Simulation summary

PET-OMat-S (machine-learned potential) predicts that LiNbO3-type LiTaO3 (+1.6% [0001] uniaxial strain, lateral dimensions fixed) has an elastic strain energy of 2.252 meV atom⁻¹ and a tension-positive uniaxial stress of 4.073 GPa.
SevenNet-0 (machine-learned potential) predicts that ZrCo6Ge3Si3 (P-6m2) (+2.4% biaxial strain in the (0001) plane, other dimensions held) has an elastic strain energy of 17.01 meV atom⁻¹ and a ⟨σ∥⟩ (tension positive) of 8.336 GPa.
GFN1-xTB (tight binding) gives a sheet of Mo1 Nb1 Se4 (under an in-plane biaxial strain of -1.6%) an average DOS within approximately ±0.2 eV of the Fermi level of 0.698 states/eV per atom, an elastic strain energy of 3.722 meV atom⁻¹ and a mean in-plane stress (σxx + σyy)/2 (negative in compression) of -1.257 N/m.
GGA-PBEsol predicts that trigonal Al2 Ga1 In1 S6 (P-3m1, trigonal) has an enthalpy of formation of -0.72 eV/atom.
GGA-PBE predicts that ZnIn (Pmma) (remark: without LO-TO splitting) has an ω_max(Γ) of 157 1/cm.
AM05 predicts that monoclinic Bi1 Ga1 S3 (P21/m, monoclinic) has a mh* (harmonic average over directions) of 1.793 mₑ.
GGA-PBE predicts that B2 LiMg (Pm-3m, cubic) (at 1.5 gigapascals) has a unit-cell parameter a of 3.373 angstrom, a calculated density of 1.353 g/cm³, a mean nearest-neighbour (NN) spacing of 2.921 angstrom, a smallest first-neighbour distance of magnesium of 2.921 angstrom, a longest Mg–neighbour distance in the first coordination sphere of 2.921 angstrom and a ΔV/V of -5.143 %.
optB88-vdW gives rhombohedral S1 Te1 W1 (R3m, rhombohedral) a V/N of 22.1 A^3/atom.
r²SCAN0 predicts that ScGe2SbTe5 (P3m1) has a computed Eg of 1.23 eV.
BLYP gives Hf2Rh (I4/mcm) a softest optical mode frequency at q = 0 (negative if unstable) of 70.17 1/cm.
PET-MAD-S 1.6 (machine-learned potential) predicts that monoclinic Si6 Ta1 V1 Zr1 (P2, monoclinic) (uniaxially strained by -0.75% along [010]) has an elastic strain energy of 0.896 meV atom⁻¹ and a tension-positive uniaxial stress of -2.656 GPa.
PBE+D3(BJ) predicts that Ga2TeSe (P3m1) has an elastic stiffness constant C13 of 12.29 GPa, an elastic stiffness constant C33 of 34.82 GPa and an elastic stiffness constant C44 of 11.89 GPa.
WC predicts that trigonal N12 Ta5 W5 (P321, trigonal) has an average DOS within approximately ±0.4 eV of the Fermi level of 0.354 states/eV per atom.
GGA-PBEsol gives rhombohedral In3 O6 Sc1 (R3, rhombohedral) ((0001)-plane biaxial strain: +1.6%) a me* of 0.25 mₑ.
GGA-PBEsol gives tetragonal Al1 Cu1 Ge1 Se4 (I-4, tetragonal) ((100)-plane biaxial strain: -1%) a V/N of 22.5 A^3/atom.
MACE-MPA-0 (machine-learned potential) gives tetragonal Ba2 O6 Ru1 Ta1 (P4/mmm, tetragonal) a softest optical mode frequency at q = 0 (negative if unstable) of 87.10 1/cm.
rev-vdW-DF2 gives MoWB8 (C2/m) (+2.4% uniaxial strain along [001]) a computed Eg of 0.00 eV.
GGA-PBEsol gives Li2TaNbO6 (R3) (-1% biaxial strain in the (0001) plane) (remark: doubtful) a me* of 1.23 mₑ.
CHGNet 0.3.0 (machine-learned potential) gives orthorhombic O5 Ru1 W1 (Amm2, orthorhombic) a Hill-averaged shear modulus GH of 50.02 GPa, a polycrystalline Young's modulus (Hill) of 136.7 GPa, a Voigt-Reuss-Hill Poisson ratio ν_VRH of 0.366, a polycrystalline P-wave velocity of 6.085 km/s, a polycrystalline shear wave velocity of 2.796 km/s and an elastic-constant Debye temperature TD of 393.6 K.
r²SCAN+D3(BJ) gives Ga3AlB2N6 (Cm) (at 2.5 GPa) a computed Eg of 2.01 eV.
PBE+D3(BJ) gives trigonal ordered GaSe0.5S0.5 (P3m1, trigonal) (P3m1 ordered phase, 33% dissimilar pairs) an energy relative to the P-6m2 ordering with 33% unlike pairs of -0.566 meV atom⁻¹.
PBE0@PBE predicts that Sn4S5Se3 (Cm) has a computed Eg of 1.89 eV. In the lab, SnS1.25Se0.75 (alloy, P-3m1) shows an optical gap of 1.71 eV (300 K, piezoreflectance).
r²SCAN predicts that CaB6 (Pm-3m) (-0.75% uniaxial strain along [001]) has a V/N of 10.1 A^3/atom. In the lab, unstrained CaB6 (Pm-3m) shows a volume of 10.17 Å³/atom (diffraction).
DFT-LDA gives hexagonal Cl1 Li1 (P63mc, hexagonal) (shear strain of +1.5% between the [0001] and [11-20] directions) a computed Eg of 5.75 eV. As measured, unstrained Cl1 Li1 (Fm-3m) has a band gap of 9.4 eV.
DFT-LDA gives hexagonal GaTe (P63/mmc, hexagonal) (remark: without LO-TO splitting) an ω_max(Γ) of 291 1/cm. In the lab, GaTe (P63/mmc) shows a highest zone-centre phonon of 287 cm⁻¹ (by Raman spectroscopy, on a film).
DFT-LDA predicts that Ag3Cu3N2 (P-4m2) (-0.75% uniaxial strain along [110]) has a me* of 0.62 mₑ.
GGA-PBE predicts that Co3NiSb12 (R-3) has a magnetization M of 0.00 Bohr magnetons per atom.
GGA-PBEsol gives orthorhombic TiNiSi ((001) in-plane biaxial strain of +3%, no out-of-plane cell relaxation) a mean nearest-neighbour (NN) spacing of 2.422 angstrom, a smallest first-neighbour distance of silicon of 2.321 angstrom and a longest Si–neighbour distance in the first coordination sphere of 2.675 angstrom.
SCAN gives a sheet of ordered InTe0.5Se0.5 a mh* (harmonic average over directions) of 0.771 mₑ.
r²SCAN gives hexagonal O3 Pb1 Re1 (P63mc, hexagonal) (remark: doubtful: it includes the strain energy of another functional's geometry) an enthalpy of formation of -1.22 eV/atom.
GGA-PBEsol gives ScLuO3 (R3) a computed Eg of 4.28 eV.
GGA-PBE predicts that tetragonal Ba2 O6 Pb1 Zr1 (P4/mmm, tetragonal) (lattice parameters set to Ba2TiPbO6 values) has a mean nearest-neighbour (NN) spacing of 2.241 angstrom and a Zr-site bond length averaged over the 6 nearest neighbours of 2.063 angstrom.